Calculated properties

Rb2K2ZnP2 (R3m) / PET-MAD-S 1.6 (machine-learned potential) / volume: 36.2 Å³/atom
Sr3Pd2Ge4 (C2/m) / PBEsol / volume: 24.0 Å³/atom
cubic TiC / WC / volume: 10.0 Å³/atom; vs measured: volume = 10.13 Å³/atom (diffraction)
Sn2PtSe4S2 (C2/m) / r2SCAN+D3(BJ) / volume: 23.9 Å³/atom
monoclinic FeCrMn2Mo2 (C2/m, no. 12) / r2SCAN / volume: 12.2 Å³/atom
Mg2HfTiP2N2 (P-1) / r2SCAN / volume: 14.8 Å³/atom
NiAs-type MgTe (P63/mmc) / PBEsol / volume: 25.8 Å³/atom; vs measured: MgTe (P63mc): volume = 32.42 Å³/atom (diffraction)
monoclinic AgPdLaCa (Pm, no. 6) / HSE06 / volume: 26.6 Å³/atom
orthorhombic MoTaSi (Pnma, no. 62) / SevenNet-l3i5 (machine-learned potential) / volume: 15.6 Å³/atom
ilmenite CdSnO3 (R-3) / PBEsol / volume: 13.1 Å³/atom
tetragonal IrFe2Zr3 (P4/mmm, no. 123) / PET-OMat-S (machine-learned potential) / volume: 16.7 Å³/atom
ZrTa2WC4 (C2/m) / r2SCAN / volume: 11.3 Å³/atom